r2SCANh gives Na2AgScF6 (space group Fm-3m) a calculated smallest direct gap of 3.525 eV.
HSE06 predicts that Mo2S2SeTe (space group P3m1) (-2.4% biaxial strain in the (0001) plane) has a calculated smallest direct gap of 1.093 eV.
PBE0 predicts that trigonal ordered InSe0.5S0.5 (space group P3m1, trigonal) (at p = 4.5 GPa) has a calculated smallest direct gap of 2.152 eV.
HSE06@PBE gives wurtzite aluminum antimonide a calculated smallest direct gap of 1.655 eV. In experiments on AlSb (phase not stated), the smallest direct gap is 2.3 eV (0 K, at zone centre).
PBE predicts that wurtzite indium phosphide has a calculated smallest direct gap of 0.504 eV. Experiment gives InP (P63mc) a band gap of 1.42 eV (nanostructure, 300 K, photoluminescence).
HSE06 gives LaCuS2 (space group P21/c) (+2% uniaxial strain along [010]) a calculated smallest direct gap of 2.123 eV.
HSE06 gives orthorhombic ordered Ta1.5Nb0.5O5 (space group Amm2, orthorhombic) (under uniaxial strain of +1% in the [100] direction) a calculated smallest direct gap of 4.195 eV.
HSE03 gives rhombohedral SbAlSe2Te (space group R3m, rhombohedral) (at the lattice parameters of SbGaSe2Te) a calculated smallest direct gap of 0.464 eV.
PBE predicts that Ba2TiPbO6 (space group Amm2) has a calculated smallest direct gap of 1.150 eV.
PBEsol predicts that Pb2ZrTiO6 (space group P4/mmm) has a calculated smallest direct gap of 2.197 eV.
HSE06@PBE gives cubic K2NaYF6 (space group Fm-3m, cubic) a calculated smallest direct gap of 8.428 eV.
GW (G₀W₀@PBE) gives monoclinic hafnium oxide (-1.5% biaxial strain parallel to (100)) a calculated smallest direct gap of 5.565 eV. Measurements on unstrained HfO2 (monoclinic, P21/c) find a smallest direct gap of 5.61 eV (powder, 300 K, diffuse reflectance).
LDA predicts that a two-dimensional crystal of Ga4N3Cl3 (uniaxial Δa/a_0 = -1%, with a the shortest lattice vector) has a calculated smallest direct gap of 2.422 eV.
LDA gives SrLa2HfO6 (space group P21/c) (+2.4% shear strain between [001] and [010]) a calculated smallest direct gap of 4.498 eV.
r2SCAN predicts that 4H-SiC (space group P63mc) (+2.4% biaxial strain in the (0001) plane) has a calculated smallest direct gap of 3.737 eV. In experiments on unstrained SiC (3C, F-43m), the smallest direct gap is 6.0 eV (298 K).
PBEsol+D3 gives monoclinic sodium orthothioborate (space group C2/c, monoclinic) (+3% [001]/[010] shear strain) a calculated smallest direct gap of 2.599 eV.